Computed values

Within DFT (r2SCAN), Y4Se3 [Pm-3m] is found to have a V/N of 26.3 Å³/atom.
Within r²SCAN+D4, (SOF3)(BF4) [R3m] is found to have a V/N of 12.6 Å³/atom.
LiNdS2 [I41/amd] was studied in DFT (r2SCAN), where its V/N equals 22.7 Å³/atom.
lithium yttrium rhodium silicide (LiY4RhSi4) [No. 11] was studied in DFT (r2SCAN), where its V/N equals 20.1 Å³/atom.
Within DFT-PBEsol, Pd2PbSn3 [Fmm2] is found to have a V/N of 21.2 Å³/atom.
B1 CsF was studied in hybrid DFT (HSE06), where its V/N equals 28.0 Å³/atom. Experimentally, it has a volume of 27.11 Å³/atom (diffraction).
Within DFT (r2SCAN), intermetallic TaCoGa8 [No. 221] is found to have a V/N of 18.6 Å³/atom.
Within DFT-PBE, intermetallic YPt4Al2 [No. 136] is found to have a V/N of 17.3 Å³/atom.
Ag3Au5Se4 [P1] was studied in DFT-PBEsol, where its V/N equals 21.2 Å³/atom.
Within r²SCAN+U, sodium iron oxide (Na2FeO3) [No. 5] is found to have a V/N of 10.7 Å³/atom.
lithium nickel iron oxide (Li2NiFeO4) [No. 10] was studied in DFT (r2SCAN), where its V/N equals 8.7 Å³/atom.
Within r²SCAN+rVV10, BC8N [P3m1] is found to have a V/N of 8.7 Å³/atom.